Simulation summary

| Crystal | Symmetry | System | Theory | Result | experimental value |
|---|---|---|---|---|---|
| YAgSn | - | (10-10) slab, approximately 8 Å thick | DFT-PBEsol | unit-cell edge length a 4.665 angstrom; unit cell dimension b 7.293 angstrom; avg. NN distance r_NN 2.877 angstrom; height difference Δz between the highest and lowest atoms 6.774 angstrom | - |
| CaYNi4Si4 | Cmmm | - | DFT-r2SCAN | unit-cell edge length a 5.591 angstrom; unit cell dimension b 5.613 angstrom; c-axis length 9.539 angstrom | - |
| Hf4Cr3C2N5 | R3m | S(N) (site 1 of 5), S doping level: 20% | DFT-r2SCAN | unit-cell edge length a 3.179 angstrom; c-axis length 55.18 angstrom; doped-site bond distance d_avg, averaged over the 6 nearest neighbours 2.559 angstrom; volumetric strain based on volume per atom 6.998 % | - |
| Rh3Co13 | P-6m2 | - | DFT-r2SCAN | unit-cell edge length a 5.081 angstrom; c-axis length 8.227 angstrom | - |
| ordered Ta0.75Nb0.25W | Pmmm | - | DFT-r2SCAN | unit-cell edge length a 3.227 angstrom; unit cell dimension b 4.558 angstrom; c-axis length 9.130 angstrom | - |
| Zr2FeAl3 | R-3m | Sc(Zr), site fraction 1/8 | DFT-r2SCAN | unit-cell edge length a 5.282 angstrom; c-axis length 12.67 angstrom; doped-site bond distance d_avg, averaged over the 16 nearest neighbours 3.112 angstrom; volumetric strain based on volume per atom 0.036 % | - |
| WMoSe3Te | P-3m1 | In substituting for W, 25% In | r²SCAN+D3(BJ) | unit-cell edge length a 3.381 angstrom; c-axis length 26.91 angstrom; doped-site bond distance d_avg, averaged over the 6 nearest neighbours 2.866 angstrom; volumetric strain based on volume per atom 2.451 % | - |
| Cu2AgZn4 | C2/m | - | DFT-r2SCAN | unit-cell edge length a 7.245 angstrom; unit cell dimension b 4.278 angstrom; c-axis length 6.802 angstrom; density ρ 8.452 g/cm³; avg. NN distance r_NN 2.481 angstrom; average bond length from Cu to its 11 closest atoms 2.653 angstrom | - |
| In3Sn | I4/mmm | Sb substituting for Sn, 1 in 8 | DFT-r2SCAN | unit-cell edge length a 4.742 angstrom; c-axis length 9.500 angstrom; doped-site bond distance d_avg, averaged over the 12 nearest neighbours 3.364 angstrom; volumetric strain based on volume per atom 0.304 % | - |
| Hf5RuZn4 | P4/mmm | Nb(Hf) (site 1 of 3), site fraction 1/20 | DFT-r2SCAN | unit-cell edge length a 3.255 angstrom; c-axis length 16.43 angstrom; doped-site bond distance d_avg, averaged over the 8 nearest neighbours 2.816 angstrom; volumetric strain based on volume per atom -0.467 % | - |
| ZrCo2Al | Fm-3m | Hf(Zr), site fraction 1/8 | DFT-PBEsol | unit-cell edge length a 5.990 angstrom; doped-site bond distance d_avg, averaged over the 8 nearest neighbours 2.583 angstrom; volumetric strain based on volume per atom -0.248 % | - |
| Nb3GaC | Cmcm | - | DFT-r2SCAN | unit-cell edge length a 3.290 angstrom; unit cell dimension b 10.73 angstrom; c-axis length 8.419 angstrom; density ρ 8.059 g/cm³; avg. NN distance r_NN 2.284 angstrom; average bond length from Ga to its 8 closest atoms 2.714 angstrom | - |
| Pt3In7 | Im-3m | Li(In) (4-fold site), site fraction 1/28 | DFT-r2SCAN | unit-cell edge length a 9.486 angstrom; doped-site bond distance d_avg, averaged over the 4 nearest neighbours 2.843 angstrom; volumetric strain based on volume per atom -0.551 % | - |
| BaI2O6 | C2/c | K(Ba), site fraction 1/4 | DFT-r2SCAN | unit-cell edge length a 12.62 angstrom; unit cell dimension b 7.885 angstrom; c-axis length 8.387 angstrom; doped-site bond distance d_avg, averaged over the 10 nearest neighbours 2.942 angstrom; volumetric strain based on volume per atom -1.955 % | - |
| Cu2ZnSiS2Se2 | C2 | Cl(S), Cl doping level: 10% | DFT-PBEsol | unit-cell edge length a 12.00 angstrom; unit cell dimension b 5.364 angstrom; c-axis length 5.373 angstrom; doped-site bond distance d_avg, averaged over the 4 nearest neighbours 2.473 angstrom; volumetric strain based on volume per atom 1.434 % | - |
| TaMoCo5Pt | Amm2 | Zr(Ta), Zr doping level: 16.7% | DFT-PBEsol | unit-cell edge length a 4.145 angstrom; unit cell dimension b 5.261 angstrom; c-axis length 8.878 angstrom; doped-site bond distance d_avg, averaged over the 12 nearest neighbours 2.633 angstrom; volumetric strain based on volume per atom 0.469 % | - |
| ZrNi6Si4 | P-6m2 | Ge(Si) (6-fold site), Ge doping level: 25% | DFT-r2SCAN | unit-cell edge length a 6.593 angstrom; c-axis length 3.597 angstrom; doped-site bond distance d_avg, averaged over the 6 nearest neighbours 2.385 angstrom; volumetric strain based on volume per atom 2.053 % | - |
| La2OSeF2 | R-3m | I substituting for Se, 1 in 6 | DFT-r2SCAN | unit-cell edge length a 4.162 angstrom; c-axis length 45.32 angstrom; doped-site bond distance d_avg, averaged over the 13 nearest neighbours 3.407 angstrom; volumetric strain based on volume per atom 1.955 % | - |
| K2SnI6 | P21/c | - | DFT-r2SCAN | unit-cell edge length a 8.042 angstrom; unit cell dimension b 8.369 angstrom; c-axis length 13.89 angstrom; density ρ 4.145 g/cm³; avg. NN distance r_NN 3.043 angstrom; β (conventional cell) 124.8 ° | - |
| PdSe6Br2 | P-1 | - | r²SCAN+D3(BJ) | unit-cell edge length a 4.396 angstrom; unit cell dimension b 7.596 angstrom; c-axis length 8.025 angstrom | a = 4.395, b = 7.605, c = 7.992 Å (X-ray diffraction, on the paper's own axes) |
| V3Ni5 | Pbam | - | DFT-r2SCAN | unit-cell edge length a 5.111 angstrom; unit cell dimension b 10.21 angstrom; c-axis length 3.453 angstrom | - |
| Zr10Si7 | P-31m | Ga(Si) (6-fold site), site fraction 1/21 | DFT-r2SCAN | unit-cell edge length a 8.107 angstrom; c-axis length 5.665 angstrom; doped-site bond distance d_avg, averaged over the 6 nearest neighbours 2.637 angstrom; volumetric strain based on volume per atom 0.128 % | - |
| Mg3Bi2 | - | (0001) slab, approximately 14 Å thick | DFT-PBEsol | unit-cell edge length a 7.514 angstrom; avg. NN distance r_NN 2.885 angstrom; height difference Δz between the highest and lowest atoms 14.18 angstrom | - |
| HfPt5Al | P4/mmm | Pd(Pt) (11-fold site), site fraction 1/20 | DFT-r2SCAN | unit-cell edge length a 3.996 angstrom; c-axis length 7.069 angstrom; doped-site bond distance d_avg, averaged over the 11 nearest neighbours 2.792 angstrom; volumetric strain based on volume per atom -0.058 % | - |